tetragonal Ni5SbTe2 (#139) by r²SCAN+rVV10 -> calculated energy gap 0.00 eV
monoclinic LiMg2CdAlS5 (#9) by r²SCAN+rVV10 -> calculated energy gap 3.18 eV
triclinic LiSrGaN2 (#2) by DD-RSH-CAM with spin-orbit coupling -> calculated energy gap 3.35 eV
monoclinic V2O5 (#12) by hybrid DFT (HSE06) -> calculated energy gap 3.63 eV [expt.: V2O5 (Pmmn): band gap 2.2 eV (indirect)]
rhombohedral Zn15Hf16RuO48 (#146) by hybrid DFT (HSE06) -> calculated energy gap 3.41 eV
monoclinic (NH4)2CsAgZn4F12 (#6) by hybrid DFT (HSE06) -> calculated energy gap 5.31 eV
tetragonal LaVO4 (#88) by hybrid DFT (HSE06) -> calculated energy gap 4.68 eV [expt.: LaVO4 (P21/c): optical gap 3.4 eV (roughly, from a Tauc plot that assumes an indirect gap, at room temperature, by diffuse reflectance, on a polycrystal)]
double perovskite Cs2NaBiCl6 by DD-RSH-CAM with spin-orbit coupling -> calculated energy gap 5.30 eV [expt.: optical gap 3.1 eV (powder, diffuse reflectance)]
monoclinic RbCuGaAlS4 (#15) by hybrid DFT (HSE06) -> calculated energy gap 2.90 eV
Fe6GaSb3 (P63/m) by DFT (r2SCAN) -> calculated energy gap 0.00 eV
orthorhombic Ti3Sn8GeO16 (#21) by DFT (r2SCAN) -> calculated energy gap 1.21 eV
tetragonal SrIrO4 (#88) by DFT (r2SCAN) -> calculated energy gap 0.39 eV
monoclinic KMg3Pd(AsO4)3 (#15) by hybrid DFT (HSE06) -> calculated energy gap 3.23 eV
triclinic GeV2MoO10 (#2) by r²SCAN+U -> calculated energy gap 2.69 eV
tetragonal CaY2Se4 (#122) by hybrid DFT (HSE06) -> calculated energy gap 2.62 eV
antifluorite Li2O by evGW0 -> calculated energy gap 8.56 eV [expt.: band gap 8.0 eV (single crystal)]
rhombohedral Al6TeO12 (#148) by hybrid DFT (HSE06) -> calculated energy gap 5.52 eV
monoclinic Rb2Cu2ThS4 (#12) by hybrid DFT (HSE06) -> calculated energy gap 2.11 eV
triclinic Sr5Sc12TeSe24 (#2) by HSEsol -> calculated energy gap 1.12 eV
orthorhombic AgCu3I4 (#31) by HSE06 with spin-orbit coupling -> calculated energy gap 2.30 eV
tetragonal NiZn5As4 (#111) by DFT (r2SCAN) -> calculated energy gap 0.00 eV
trigonal SrNb2O6 (#162) by DFT (r2SCAN) -> calculated energy gap 4.22 eV [expt.: SrNb2O6 (P21/c): band gap 4.18 eV (powder, UV-vis diffuse reflectance absorption edge)]
rhombohedral K2La2Se3 (#166) by vdW-DF-cx -> calculated energy gap 0.00 eV
LiSrYMg3N4 (Pc) by DFT (r2SCAN) -> calculated energy gap 2.49 eV
monoclinic NdTiO3Cl (#12) by hybrid DFT (HSE06) (remark: 4f levels left out) -> calculated energy gap 5.06 eV
monoclinic HfTi2N3 (#15) by DFT (r2SCAN) -> calculated energy gap 0.00 eV
LaZnSbO (P4/nmm) by hybrid DFT (HSE06) -> calculated energy gap 0.57 eV
NaInTe2 (I-42d) by hybrid DFT (HSE06) -> calculated energy gap 2.12 eV
tetragonal ZrSiO4 (#141) by PBE0 -> calculated energy gap 7.27 eV [expt.: band gap 6.5 eV (body-centred tetragonal, approximate experimental value)]
Pb2BeSi2O7 (P-421m) by hybrid DFT (HSE06) -> calculated energy gap 4.44 eV
orthorhombic YFeSi (#62) by DFT (r2SCAN) -> calculated energy gap 0.00 eV
monoclinic GeSi3H2Cl2 (#6) by hybrid DFT (HSE06) -> calculated energy gap 2.45 eV